Simulation summary

Calculations on Cs2TiF6 [P-3m1] with AFQMC on the volume (with the RPA's size correction and r²SCAN+rVV10's curve) yield an AFQMC equilibrium volume of 17.86 A^3/atom and a bulk modulus K calculated with AFQMC of 33 GPa. Experimentally, Cs2TiF6 (P-3m1) has a volume of 18.59 Å³/atom (295 K, diffraction).